VTa₅C₆ in P-3m1 | r2SCAN | density 13.20 g/cm³ | mean distance to the nearest neighbour 2.201 Å | lattice constant a 3.130 Å | lattice constant c 15.24 Å | mean distance from the V site to its 6 nearest neighbours 2.150 Å
YAuAs₂ in P4/nmm | PBE | density 8.790 g/cm³ | mean distance to the nearest neighbour 2.860 Å | lattice constant a 4.042 Å | lattice constant c 10.08 Å | mean distance from the Au site to its 8 nearest neighbours 2.836 Å
In₂GaAlSe₆ in P-6m2 | PBE | density 5.220 g/cm³ | mean distance to the nearest neighbour 2.606 Å | lattice constant a 4.235 Å | lattice constant c 16.39 Å | mean distance from the Se site to its first shell of neighbours 2.643 Å
PbTi₃O₈ in Cmmm | PBEsol | density 5.908 g/cm³ | mean distance to the nearest neighbour 1.965 Å | lattice constant a 6.620 Å | lattice constant b 6.627 Å | lattice constant c 6.135 Å | mean distance from the Ti site to its 6 nearest neighbours 1.966 Å
PbZn₂Se₃ in Immm | PBEsol | density 7.341 g/cm³ | mean distance to the nearest neighbour 2.640 Å | lattice constant a 3.849 Å | lattice constant b 5.778 Å | lattice constant c 11.69 Å | mean distance from the Pb site to its 6 nearest neighbours 2.927 Å
Pt₃Fe in R-3m | PBEsol | density 18.66 g/cm³ | mean distance to the nearest neighbour 2.632 Å | lattice constant a 2.722 Å | lattice constant c 26.68 Å | mean distance from the Pt site to its 12 nearest neighbours 2.743 Å [experimental value: Pt3Fe (isoferroplatinum, Pm-3m): density 18.42 g/cm³ (calculated from X-ray cell)]
LiSnH₃ in P4mm | PBEsol | density 2.392 g/cm³ | mean distance to the nearest neighbour 2.020 Å | lattice constant a 4.157 Å | lattice constant c 5.168 Å | mean distance from the H site to its first shell of neighbours 2.162 Å
Ge₅O₆ in P2₁/c | rev-vdW-DF2 | density 4.864 g/cm³ | mean distance to the nearest neighbour 1.908 Å | lattice constant a 12.69 Å | lattice constant b 4.568 Å | lattice constant c 5.415 Å | β of the conventional cell 92.62 °
TaTi₃Si₃Ge in Pm | r2SCAN | density 6.614 g/cm³ | mean distance to the nearest neighbour 2.500 Å | lattice constant a 5.023 Å | lattice constant b 3.674 Å | lattice constant c 6.550 Å | β of the conventional cell 90.05 °
Ge₂Al₂Se₅ in P-3m1 | rev-vdW-DF2 | density 4.988 g/cm³ | mean distance to the nearest neighbour 2.648 Å | lattice constant a 3.801 Å | lattice constant c 15.81 Å | mean distance from the Se site to its first shell of neighbours 2.706 Å
GeBi₃SbSe₇ in P3m1 | rev-vdW-DF2 | density 6.915 g/cm³ | mean distance to the nearest neighbour 2.872 Å | lattice constant a 4.116 Å | lattice constant c 22.49 Å | mean distance from the Se site to its first shell of neighbours 2.940 Å
TaVSe₅ in Pmn2₁ | PBE | density 4.260 g/cm³ | mean distance to the nearest neighbour 2.331 Å | lattice constant a 4.657 Å | lattice constant b 6.973 Å | lattice constant c 15.04 Å | mean distance from the Se site to its first shell of neighbours 2.473 Å
Cs₃LuBr₆ in Fm-3m | PBEsol | density 3.975 g/cm³ | mean distance to the nearest neighbour 3.086 Å | lattice constant a 12.07 Å | mean distance from the Lu site to its 6 nearest neighbours 2.711 Å
Ti3C2Ge in P63/mmc | PBEsol | density 5.543 g/cm³ | mean distance to the nearest neighbour 2.200 Å | lattice constant a 3.064 Å | lattice constant c 17.70 Å | mean distance from the Ge site to its 6 nearest neighbours 2.729 Å [experimental value: density 5.55 g/cm³ (theoretical density from lattice parameters), a = 3.07, c = 17.76 Å]
CoPt2Si6 in I4/mmm | PBE | density 7.568 g/cm³ | mean distance to the nearest neighbour 2.415 Å | lattice constant a 3.919 Å | lattice constant c 17.65 Å | mean distance from the Pt site to its 8 nearest neighbours 2.504 Å
PbSi₃CGe₃ in R3m | r2SCAN | density 5.396 g/cm³ | mean distance to the nearest neighbour 2.200 Å | lattice constant a 7.621 Å | lattice constant c 9.569 Å | mean distance from the Pb site to its 4 nearest neighbours 2.546 Å
K₂CO₃ in P2₁/c | r2SCAN | density 2.466 g/cm³ | mean distance to the nearest neighbour 1.769 Å | lattice constant a 5.635 Å | lattice constant b 9.781 Å | lattice constant c 6.845 Å | β of the conventional cell 99.38 ° [experimental value: density 2.4 g/cm³, a = 5.64, b = 9.8, c = 6.88 Å (photographic X-ray diffraction, on the paper's own axes)]
Cd2PbGeAs4 in I-4 | r2SCAN | density 6.043 g/cm³ | mean distance to the nearest neighbour 2.536 Å | lattice constant a 6.094 Å | lattice constant c 11.90 Å | mean distance from the Pb site to its 4 nearest neighbours 2.718 Å
TaSiC₂ in P3m1, P3m1 ordered phase, 12% dissimilar pairs | PBEsol | density 7.966 g/cm³ | mean distance to the nearest neighbour 1.962 Å | lattice constant a 3.210 Å | lattice constant c 21.78 Å
Cs₂GeI₆ in Fm-3m | PBEsol | density 5.017 g/cm³ | mean distance to the nearest neighbour 3.039 Å | lattice constant a 11.33 Å | mean distance from the Ge site to its 6 nearest neighbours 2.762 Å
LiBr₂F in P4/mmm | LDA | density 3.828 g/cm³ | mean distance to the nearest neighbour 2.351 Å | lattice constant a 3.335 Å | lattice constant c 7.245 Å | mean distance from the Li site to its 4 nearest neighbours 2.358 Å
Al3P2As in P3m1 | r2SCAN | density 2.830 g/cm³ | mean distance to the nearest neighbour 2.385 Å | lattice constant a 3.920 Å | lattice constant c 9.603 Å | mean distance from the Al site to its 4 nearest neighbours 2.401 Å
CoNi in Imma | PBEsol | density 9.432 g/cm³ | mean distance to the nearest neighbour 2.443 Å | lattice constant a 4.901 Å | lattice constant b 6.884 Å | lattice constant c 4.910 Å
MgAl₂HfO₆ in R32 | PBE | density 6.093 g/cm³ | mean distance to the nearest neighbour 1.921 Å | lattice constant a 5.140 Å | lattice constant c 12.60 Å | mean distance from the Hf site to its 3 nearest neighbours 2.000 Å
RuMo₇ in P2/m | PBE | density 10.32 g/cm³ | mean distance to the nearest neighbour 2.705 Å | lattice constant a 2.735 Å | lattice constant b 8.870 Å | lattice constant c 5.209 Å | β of the conventional cell 100.3 °
LuFe₆Ge₃Si₃ in P-6m2, (0001)-layered antiferromagnetic order | PBEsol | density 8.155 g/cm³ | mean distance to the nearest neighbour 2.431 Å
AgNiZn in P-62m | PBEsol | density 9.226 g/cm³ | mean distance to the nearest neighbour 2.465 Å | lattice constant a 6.154 Å | lattice constant c 3.819 Å | mean distance from the Ag site to its 11 nearest neighbours 2.790 Å
TaSeS in P-6m2 | PBE+D3(BJ) | density 8.024 g/cm³ | mean distance to the nearest neighbour 2.521 Å | lattice constant a 3.362 Å | lattice constant c 24.69 Å | mean distance from the Ta site to its 6 nearest neighbours 2.532 Å
V₄GaAlB₄ in Cmmm | PBEsol | density 5.705 g/cm³ | mean distance to the nearest neighbour 2.036 Å | lattice constant a 2.991 Å | lattice constant b 10.99 Å | lattice constant c 6.090 Å | mean distance from the V site to its 6 nearest neighbours 2.228 Å
Mg2SSe in P63mc | PBEsol | density 2.728 g/cm³ | mean distance to the nearest neighbour 2.480 Å | lattice constant a 4.100 Å | lattice constant c 13.35 Å | mean distance from the Mg site to its 4 nearest neighbours 2.509 Å
HfNiSi in F-43m, +3% biaxial strain in the (001) plane | PBEsol | density 9.047 g/cm³ | mean distance to the nearest neighbour 2.511 Å | shortest distance from Hf to its first shell of neighbours 2.511 Å | longest distance from Hf to its first shell of neighbours 2.511 Å | strain normal to the (001) plane -1.929 %
Sn₂SSe in R-3m | PBEsol | density 5.793 g/cm³ | mean distance to the nearest neighbour 2.913 Å | lattice constant a 4.136 Å | lattice constant c 40.46 Å | mean distance from the Sn site to its 6 nearest neighbours 2.923 Å